DFT results

With DFT-PBEsol, we obtain for a (001) thin film of HfTa2Si6 (film thickness ca. 13 Å, {0001} surface in the underlying hexagonal setting, V substitution at the outermost Si positions) a magnetization M of 0.2 μB/atom.
With DFT-PBE, we obtain for neutral lutetium on the yttrium site (Lu_Y) (site 1 of 2) in La2Y2Lu2O9 (space group P3m1, No. 156) (45-site supercell, all Δμ = 0 relative to the elemental phases) a formation energy of 0.3 eV.
Calculations on ordered In0.25Ga0.75N (space group P-43m, No. 215) with DFT-PBEsol yield an excess enthalpy over a mechanical mixture of F-43m InN and F-43m GaN of 41.77 meV atom⁻¹.
Calculations on the (0001) face of Ag (space group R-3m, No. 166) (t_film = 7.1 Å) with DFT-r2SCAN yield a surface energy σ of 0.9 J m⁻². When Ag (Fm-3m) is measured, the mean surface energy is 1.14 J/m².
Calculations on the (010) face of SnS (space group Pnma, No. 62) (t_film = 4.0 Å) with DFT-PBEsol yield a calculated VBM–CBM gap of 1.2 eV. In the lab, bulk SnS (alpha-SnS, orthorhombic Pnma) shows a band gap of 1.05 eV.
Calculations on HfTiN2 (space group P2/m) with PET-OMat-S (machine-learned potential) yield an arithmetic mean of the Voigt and Reuss shear moduli of 142.5 GPa, a Young's modulus E in the Hill approximation of 359.9 GPa, a VRH Poisson's ratio of 0.263, a longitudinal acoustic velocity (polycrystalline average) of 6.715 km/s, a transverse acoustic velocity v_T in polycrystalline form of 3.808 km/s and a θ_D from the mean sound velocity of 571.2 K.
Calculations on an atomically thin sheet of TiCrS4 (space group P2/m, No. 10) (1L) with DFT-r2SCAN (remark: doubtful: it includes the strain energy of another functional's geometry) yield a formation energy from the elements of -1.1 eV atom⁻¹.
With PET-OMat-S (machine-learned potential), we obtain for a neutral barium self-interstitial (Ba_i) in BaFe2Al9 (space group P6/mmm, No. 191) (24-site supercell, all Δμ = 0 relative to the elemental phases) a formation energy of 5.0 eV.
With DFT-PBEsol, we obtain for Rh2Co2NiPtAl6 (space group Imm2) a formation energy from the elements of -0.8 eV atom⁻¹.
With PBE+D3(BJ), we obtain for the neutral copper interstitial (Cu_i) in ordered PtS0.25Se0.75Te (space group P3m1, No. 156) (36-site supercell, all Δμ = 0 relative to the elemental phases) a formation energy of 1.0 eV.
Calculations on W2MoSiGe5 (space group C2, No. 5) with DFT (LDA) yield an excess enthalpy over a mechanical mixture of C222 W2MoSi6 and C222 W2MoGe6 of 15.99 meV atom⁻¹.
Calculations on a (110) thin film of CoPt (with a thickness of about 11 Å) with DFT-PBEsol (remark: doubtful) yield a near-E_F spin polarization of -72.67 %.
With DFT-r2SCAN, we obtain for the (010) face of PtNiSi2 (space group Pmn21, No. 31) (t_film = 5.4 Å) a work function Φ of 5.1 eV.
With PBE+D3, we obtain for the (010) face of Au2S3 (space group Fdd2, No. 43) (t_film = 3.6 Å) a conduction band minimum below the vacuum level of 5.8 eV.
Calculations on W2MoSi6 (space group C222, No. 21) with MACE-MPA-0+D3(BJ) (machine-learned potential) yield a cell volume per atom of 13 Å3/atom.
Calculations on the (100) face of TiWO5 (space group Pmn21, No. 31) (t_film = 7.6 Å) with DFT-PBEsol yield a conduction band minimum below the vacuum level of 4.9 eV.
Calculations on a neutral germanium vacancy (V_Ge) (site 1 of 4) in ordered Ge0.8Si0.2 (space group C2/m, No. 12) (30 atoms per supercell) with DFT-PBEsol (remark: doubtful) yield a net magnetic moment of the simulation cell (spin only) of 0.284 μB and a largest local spin magnetic moment μ_spin of 0.022 μB.
With DFT-PBE, we obtain for AlGa3SbAs3 (space group R3m) an excess enthalpy over a mechanical mixture of P-43m Al4SbAs3 and P-43m Ga4SbAs3 of 2.344 meV atom⁻¹.
Calculations on a neutral platinum self-interstitial (Pt_i) in PtCuAl3 (space group P3m1, No. 156) (30 atoms per supercell) with DFT-PBE yield a displacement d_max of the most displaced host atom of 2.850 Å.
Calculations on the (10-10) face of ordered Sn0.5Ge0.5 (space group P-3m1, No. 164) (hydrogen-terminated film, 3.7 Å thick) with DFT-PBEsol yield a conduction band minimum below the vacuum level of 4.1 eV.
Calculations on RuPd2NiGe2 (space group P-4m2) with DFT-PBEsol yield a length of lattice vector a of 3.634 Å and a c lattice constant of 6.412 Å.
Calculations on Na6S5O (space group P31m, No. 157) with DFT-PBEsol yield a D_calc of 2.093 g/cm^3, a mean NN distance of 2.266 Å, a length of lattice vector a of 7.429 Å, a c lattice constant of 5.217 Å, an avg. NN distance (O) of 1.714 Å and an avg. NN distance (S) of 2.042 Å.
Calculations on a sheet of BN (space group P-6m2) (1 layer) with HSE03 yield a conduction band minimum below the vacuum level of 1.0 eV. Experimentally, BN (cubic, F-43m) has an electron affinity of -0.3 eV.
With DFT-PBE, we obtain for MnP-type NiGe a length of lattice vector a of 5.397 Å, a b-axis lattice constant of 3.485 Å, a c lattice constant of 5.845 Å, a D_calc of 7.935 g/cm^3, a mean NN distance of 2.355 Å and a shortest interatomic distance of 2.355 Å. Measurements on NiGe (Pnma) find a = 5.381, b = 3.428, c = 5.811 Å (on the paper's own axes).
With DFT-HSE06, we obtain for the neutral oxygen interstitial (O_i) in ordered Cd0.5Zn0.5Te (space group P3m1, No. 156) (36 atoms per supercell) a calculated maximum bandgap in the neighbourhood of the Fermi energy of 1.576 eV and a calculated gap between the highest occupied and lowest unoccupied levels of 1.576 eV.
With MS2, we obtain for wurtzite AlP a calculated minimum direct band gap of 2.982 eV. Experiment gives AlP (phase not stated) a smallest direct gap of 3.62 eV (77 K).
Calculations on the (11-20) surface of PbSb2O6-type CaSb2O6 (space group P-31m) (5.3 Å film) with PBE+D3(BJ) yield a conduction band minimum below the vacuum level of 4.3 eV.
Calculations on a neutral Y vacancy in MgY2Ge2 (space group P4/mbm) (30-atom cell, from the pure elements) with DFT-PBE (remark: doubtful: it includes the strain energy of another functional's geometry) yield a formation energy of 3.4 eV.
With SevenNet-l3i5 (machine-learned potential), we obtain for neutral tungsten on the molybdenum site (W_Mo) in ordered W0.5Mo0.5Te2 (space group P-6m2, No. 187) (24-site supercell, all Δμ = 0 relative to the elemental phases) (remark: doubtful: it includes the strain energy of another functional's geometry) a formation energy of 0.6 eV.
Calculations on the (10-10) face of Zr2VN3 (space group P-3m1, No. 164) (t_film = 10.9 Å) with DFT-PBE (remark: doubtful) yield a work function Φ of 2.9 eV.
With DFT-r2SCAN, we obtain for an atomically thin sheet of GeSb2Se4 (space group R3m, No. 160) (1L) (remark: doubtful) an ionization energy of 5.8 eV.
Calculations on a sheet of Sn2Pt2S3Se5 (space group Pm) (2 layers) with rVV10 (remark: doubtful) yield an ionization energy of 5.8 eV.